DFT results

HISS predicts that a vacancy of P in zinc-blende InP (F-43m) (net spin 1 μB at charge +2 and 0 μB at charge +1) (remark: one charge is never the lowest (negative U); such values missed their lab check) has a vertical emission energy for radiative electron capture at charge state +2 of 0.71 eV and an optical ionization energy (vertical) for hole detrapping from charge +2 of 1.02 eV.

r2SCAN predicts that a Zn atom (bonded to 4 O; 3.82 Å from the defect) at an O vacancy (charge 0; the missing O was bonded to 2 In and 2 Zn; nearest metals Zn at 2.1 Å, In at 2.3 Å, Zn at 2.3 Å, In at 2.5 Å and Zn at 2.9 Å) in a-InGaZnO (In:Ga:Zn = 5:1:6) (remark: not checked against measurements; a learned potential made the glass; it may ionize in a larger cell; with the core hole its sign may differ) has a ΔE$_B$(Zn 1s, initial state) with respect to the pristine-film Zn average of 0.24 eV and a Zn 1s BE shift (initial state only, same atom, defective minus pristine) of 0.20 eV.

RPBE + dilute-defect thermodynamics predicts that PdSi (Pnma) (0.2 at.% excess Pd) (remark: the same calculation in r2SCAN missed its lab check on diffusion in compounds; a lower path may exist) has a Q$_{eff}$ (Pd vacancy, ∥ c, 300 °C), formation plus migration of 3.53 eV, an Arrhenius activation energy of D$_c$ for the Pd antisite-vacancy pair at 300 °C, including defect formation and migration of 1.24 eV, an Arrhenius activation energy of D$_c$ for the Si antisite-vacancy pair at 300 °C, including defect formation and migration of 6.00 eV and an effective activation energy for divacancy-mediated diffusion along the c axis at 300 °C (formation + migration) of 2.20 eV.

r2SCAN gives Cu at the Ga position in wurtzite GaN (P6$_3$mc) (spin magnetic moments of 2 and 1 μB in charge states 0 and -1, respectively) (remark: the carrier changes its orbital on the way; such barriers missed their lab check, and real ones can be far lower) a ΔE$_b$ for e⁻ capture (Marcus), initial charge state 0 of 0.80 eV and a nonradiative hole capture barrier in the Marcus approximation, charge state -1 before capture of 0.23 eV.

r2SCAN ΔSCF predicts that interstitial H next to interstitial H in MgO (Fm-3m) (charge 0, atom: Mg with 2 H at 1.84 to 1.98 Å and 5 O at 2.00 to 2.19 Å, 1.8 Å from the defect) (remark: such values missed their lab check, which had only other elements; the frozen core may make Mg's shifts 10 to 20% too large) has a change in magnesium 2p binding energy from its perfect-crystal value of 0.36 eV, an initial-state Mg 2p binding-energy shift with respect to the pristine crystal of 0.43 eV and a final-state contribution to the Mg 2p core-level shift relative to the perfect crystal of -0.07 eV.

transition-state theory on r2SCAN+rVV10 gives the reaction Mo(NtBu)2(NMe2)2 → Mo(NtBu)(NMe2)2* + NtBu* (Mo(NtBu)2(NMe2)2 = bis(tert-butylimido)bis(dimethylamido)molybdenum) at a full inhibitor layer of bis(dimethylamino)dimethylsilane (bound by SiMe2(NMe2)2 → SiC6H17N2* + ½ H2; 2.0 per nm²), less one molecule per cell, on Mo (110), bare (surface cell area 1.54 nm², p = 10 Pa) (remark: not checked against measurements; an unconfirmed saddle; the inhibitors move aside, over an unknown barrier; with estimated vibrations) an E$_a$(from adsorbed state, 250 °C) in the Arrhenius rate law of 0.18 eV, a log10 of the pre-exponential factor for the reaction from the adsorbed state in s⁻¹ at 250 °C of 13.1, a log10 of the rate constant from the adsorbed state in s⁻¹ at 250 °C of 11.4, a log10 of the backward rate constant (s⁻¹) at 250 °C of 5.9 and a log10 of the site-normalized forward reaction rate in s⁻¹ at 250 °C, treating the reaction as irreversible of 4.1.

transition-state theory on optB88-vdW//r2SCAN+rVV10 predicts that the reaction Si-H* + MoO2Cl2 → Si-MoO2Cl* + HCl on 4H-SiC(0001) with 1 ML of H (one atop each surface Si) (surface cell area 0.98 nm², p = 10 Pa) (remark: r2SCAN+rVV10 missed its lab check on sticking probabilities; a lower path may exist; on the hexagonally stacked one of this polytype's two terraces; with estimated vibrations) has a log10 of the rate constant from the adsorbed state in s⁻¹ at 250 °C of -13.7.

scalar-relativistic Hartree-Fock gives an isolated pair of neutral Ca and Os atoms (lowest electronic state found, relative to the separate atoms) (remark: not checked against measurements; lacks spin-orbit coupling, which matters here) an E$_{int}$ at R = 1.6 Å of 11.38 eV, an E$_{int}$ at R = 1.8 Å of 5.914 eV, an E$_{int}$ at R = 2 Å of 3.417 eV and an E$_{int}$ at R = 2.2 Å of 1.701 eV.

rev-vdW-DF2 gives N$_2$* → 2 N* on Ru(0001) (remark: this method missed its lab check) an activation barrier relative to the adsorbed reactant of 1.43 eV and an apparent activation barrier, referenced to the gas-phase reactant of 0.69 eV.

HSE06 gives the N-for-O substitution in amorphous In-Zn oxide with 5 In to every 1 Zn (at an O site originally bonded to Zn at 2.04 Å, In at 2.27 Å, In at 2.32 Å, In at 2.43 Å, In at 2.53 Å, Fermi level at the conduction band minimum, against ½N2 and ½O2) (remark: a learned potential made the glass; not checked against measurements, and a related check on crystals missed; one site in one model) an E$_{form}$, charge state +1 of 4.71 eV and an E$_{form}$, charge state -1 of 4.11 eV.

DD-RSH-CAM gives Pd at the Si position in Si$_2$ON$_2$ (Cmc2$_1$) a shortest Pd–O separation, defect charge +2 of 1.86 Å, a palladium displacement from the lattice site in the +2 charge state of 0.48 Å, a shortest Pd–O separation, defect charge +1 of 1.87 Å, a palladium displacement from the lattice site in the +1 charge state of 0.34 Å, a shortest Pd–O separation, defect charge 0 of 1.91 Å and a palladium displacement from the lattice site in the 0 charge state of 0.34 Å.

HISS predicts that a regular near-interface Si-Si bond in SiO$_2$/Si(001) after F addition (model 3) (distance from interface 1 into the Si: 1.6 Å) (remark: one site in one model; the passivant doesn't stay bonded at the defect; the defect moves or rebonds away from this site; the same calculation in HSE06 missed its lab check) has a (+1/0) charge transition level above the Si VBM of 0.29 eV and a (0/-1) charge transition level above the Si VBM of 1.40 eV.

binary-encounter-Bethe (BEB) theory on Hartree-Fock orbitals with an ωB97M-V threshold gives gaseous HfCl (name: hafnium monochloride) (remark: not checked against measurements; its ionization threshold is unsure; Hartree-Fock's electronic state may differ from DFT's) a peak electron-impact total ionization cross section (TICS) of 8.99 Å² and an incident electron energy at maximum ionization cross section of 56 eV.

r2SCAN predicts that Ta$_2$N (P$\bar{3}$1m) has a ΔE$_f$ of -1.01 eV per atom. When Ta2N (P-31m) is measured, the formation enthalpy is -270.7 kJ/mol, or -0.9352 eV/atom (298.15 K, combustion bomb calorimetry).

ωB97M-V//ωB97X-D3(BJ) gives the gas-phase ion-pair formation e⁻ + Te(OMe) → Te⁻ + OCH3⁺ (rearranged) + e⁻ (remark: not checked against measurements) a thermodynamic energy threshold E$_{thr}$ at 0 K of 7.34 eV.

r2SCAN predicts that H diffusion along the Σ11 symmetric tilt grain boundary of fcc Al with boundary plane (113) and tilt axis [1$\bar{1}$0] (remark: this method missed its lab check) has a relative stability of substitutional H (energy above the lowest-energy H state there) of 0.46 eV and an energy penalty for interstitial occupancy by H relative to its most stable state there of 0.00 eV.

CCSD(T)//ωB97X-D3(BJ) predicts that CoBr⁻ formation from gaseous CoBr(CO) by electron-induced dipolar dissociation with loss of CO⁺ (remark: not checked against measurements; a ground state's spin is unsure) has a thermodynamic energy threshold E$_{thr}$ at 0 K of 14.38 eV.

r2SCAN+rVV10 predicts that a top Mn atom (originally bonded to 5 Cl) carrying 2 CH3 (the surface has 2 Cl fewer) on (10$\bar{1}$4) MnCl$_2$ surface (1.58 nm² surface cell) (remark: a state may be metastable) has a Bader charge q of the manganese atom of 1.29 e, a Q$_{Bader}$(ligands, total) of -1.15 e, a Δz(Mn), outward positive of 0.01 Å, a minimum Mn-surface bond length of 2.53 Å and a CN of Mn to the surface (remaining bonds, excluding ligands) of 2.

CCSD(T)//ωB97X-D3(BJ) gives the gas-phase dissociative ionization e⁻ + Te(vinyl)2 → Te(vinyl) + C2H3⁺ + 2 e⁻ (remark: not checked against measurements) a thermodynamic energy threshold E$_{thr}$ at 0 K of 11.23 eV.

transition-state theory on HSE06-D3(BJ)//r2SCAN+rVV10 predicts that the etch step (*Si)SiH3 + HCl(g) → *SiH + SiH3Cl(g) (HCl breaking the last Si-Si back bond) on Si(111), with one H on each top Si atom (1.15 nm² cell) (remark: r2SCAN+rVV10 missed its lab check on barriers) has a log10 of the rate per vacant site in s⁻¹ for barrier crossing from the gas phase, 1 Torr and 25 °C of -18.7, a log10 of the rate per vacant site in s⁻¹ for barrier crossing from the gas phase, 1 Torr and 250 °C of -9.7, a log10 of the rate per vacant site in s⁻¹ for barrier crossing from the gas phase, 1 Torr and 600 °C of -4.8, a common logarithm of the elementary-step rate constant in s⁻¹ at 25 °C, referenced to the adsorbed state of -12.3 and a common logarithm of the elementary-step rate constant in s⁻¹ at 250 °C, referenced to the adsorbed state of -2.4.

PBEsol on r2SCAN+rVV10 geometries gives (001)-oriented polar orthorhombic Hf$_{0.5}$Zr$_{0.5}$O$_2$ (space group Pca2_1) between short-circuited tantalum-terminated TaC(111) electrodes (8-cation-layer ordered-alloy film, NaCl-type TaC coherently strained to it, single domain, atomically abrupt interfaces, cubic fluorite as the polarization reference) (remark: not checked against measurements) an out-of-plane E-field in the film (negative if depolarizing) of 3.0 MV/cm.

r2SCAN+rVV10 gives an unsupported (011) nanosheet comprising 5 cationic layers of orthorhombic Pca21-Hf$_{0.5}$Zr$_{0.5}$O$_2$ (polar c axis, layer-by-layer Hf/Zr ordering, no adsorbates) (remark: not checked against measurements; it may have no barrier to the lower form; only metastable) an average Bader charge on the cations of cation plane 1, counting from the surface with positive polarization charge of 2.58 e, an average Bader charge on the cations of cation plane 2, counting from the surface with positive polarization charge of 2.66 e, an average Bader charge on the cations of cation plane 3, counting from the surface with positive polarization charge of 2.65 e, an average Bader charge on the cations of cation plane 4, counting from the surface with positive polarization charge of 2.66 e and an average Bader charge on the cations of cation plane 5, counting from the surface with positive polarization charge of 2.61 e.

r2SCAN predicts that H interstitial in amorphous In-Ga-Zn-O (In:Ga:Zn = 1:1:2) (charge -1, hydroxyl O bonded to Zn at 1.98 Å and In at 2.24 and 2.39 Å, next O at 2.42 Å from H) (remark: a learned potential made the glass; this method's wavenumbers just missed their lab check) has a harmonic O–H bond-stretching wavenumber of 3697 cm^-1, an O–H bond length of 0.968 Å and a Q$_B$(H) of 0.55 e.

PW6B95-D3(BJ)//ωB97X-D3(BJ) gives the gas-phase oxidative addition of H$_2$ to Rh(CH$_2$CHCH$_2$)(CO)$_2$ to form RhH$_2$(CH$_2$CHCH$_2$)(CO)$_2$ (remark: the same calculation in ωB97M-V missed its lab check on activation energies) a ΔH$_{TS}$ (298 K, singlet, step 2 of 2, vs. separated reactants) of 59.5 kJ/mol.